First-principles data

* tetragonal AgBiOS in #129: rev-vdW-DF2 calculated band gap 0.55 eV; vs experiment: band gap = 1.5 eV (tetragonal ZrSiCuAs type, powder, diffuse reflectance UV-Vis)
* monoclinic Pt7Cu5 in #12: HSEsol calculated band gap 0.00 eV
* tetragonal Ag2HgO4 in #88: HSE12 calculated band gap 2.26 eV
* In2Ga2AsSb3 in P3m1: HSE06 calculated band gap 0.00 eV
* monoclinic CsVCl6 in #12: vdW-DF-C09 (remark: doubtful: it relaxed to a cell whose proportions differ from the given one's by over 8%) calculated band gap 0.44 eV
* VPd5Au2 in I4/mmm, (100) surface, 3.9 Å film: HSE06 calculated band gap 0.00 eV
* (110)-oriented tetragonal Sc3Au2Cu surface in #123, 7.0 Å slab: HSE06 calculated band gap 0.00 eV
* (001)-oriented monoclinic LiPoO2Br surface in #11, 14.3 Å slab: HISS calculated band gap 3.19 eV
* Cs4PdPtTe4 in C2/m: DD-RSH-CAM calculated band gap 1.63 eV
* (11-20)-oriented trigonal CdZn2S2Te surface in #156, 10.2 Å slab: HISS calculated band gap 2.55 eV
* (11-20)-oriented rhombohedral Ag3Cu2 surface in #166, 11.1 Å slab: PBEsol calculated band gap 0.00 eV
* Tb2BiO2 in I4/mmm, (101) surface, 3.7 Å film: PBEsol calculated band gap 0.00 eV
* SrPt2InSb in P21/m, (010) surface, 6.8 Å film: HISS+SOC calculated band gap 0.00 eV
* (101)-oriented tetragonal YB2C2 surface in #140, 10.6 Å slab: r2SCAN+D3(BJ) calculated band gap 0.00 eV; vs experiment: bulk YB2C2 (P4/mbm): band gap = 0 eV (a metal, no gap)
* (0001)-oriented rhombohedral Ir3Al4 surface in #166, 20.2 Å slab: HSE06 calculated band gap 0.00 eV
* (110)-oriented tetragonal Zn2OS surface in #122, 5.2 Å slab: r2SCAN+rVV10 calculated band gap 2.35 eV; vs experiment: ZnO0.5S0.5 (alloy): band gap = 2.6 eV (films by pulsed laser deposition and ALD)
* Cd5SSe4 in I-4, (100) surface, 9.5 Å film: vdW-DF2 calculated band gap 0.70 eV
* (100)-oriented tetragonal RhAg2Zn5 surface in #139, 7.8 Å slab: PBEsol calculated band gap 0.00 eV
* BaFeTeO6 in P312, (11-20) surface, 7.6 Å film: HISS calculated band gap 0.40 eV
* triclinic ordered BiI2.5Br0.5 in #1: HSE06+D3(BJ) calculated band gap 3.04 eV
* orthorhombic Ti3Mo2Pt in #65: HSE06 calculated band gap 0.00 eV
* (001)-oriented monoclinic RbSnCl2I surface in #11, 8.2 Å slab: LDA (remark: doubtful: the cell's symmetry or starting geometry may have kept it from a lower structure) calculated band gap 2.22 eV
* (10-10)-oriented rhombohedral Zr3O surface in #167, 4.8 Å slab: r2SCAN+rVV10 calculated band gap 0.00 eV
* Mg6AuGa, (100) film, about 7 Å thick ({110} on the underlying tetragonal axes), with Li for the outermost Mg: HSE06 calculated band gap 0.00 eV
* (100)-oriented monoclinic Mg3Pt7 surface in #12, 13.9 Å slab: TASK calculated band gap 0.00 eV
* NbP in P21/m: r2SCAN calculated band gap 0.00 eV; vs experiment: NbP (non-centrosymmetric tetragonal, I41md): band gap = 0 eV (metallic, no gap)
* (110)-oriented cubic VNi2Al surface in #225, 4.1 Å slab: HSE06 calculated band gap 0.00 eV; vs experiment: bulk VNi2Al (Heusler, Fm-3m): band gap = 0 eV (a metal, no gap)
* (001)-oriented orthorhombic Fe2GeO5 surface in #63, 14.2 Å slab: HSE06 calculated band gap 1.89 eV
* Ti2TaSn in P4/mmm, (110) surface, 9.6 Å film: r2SCAN calculated band gap 0.00 eV
* (001)-oriented orthorhombic V11Co surface in #71, 18.4 Å slab: HSE06 calculated band gap 0.00 eV
* (11-20)-oriented rhombohedral ordered InP0.8As0.2 surface in #166, 3.9 Å slab: PBEsol calculated band gap 0.00 eV
* triclinic SnGe3Se4S4 in #1: rev-vdW-DF2 calculated band gap 1.17 eV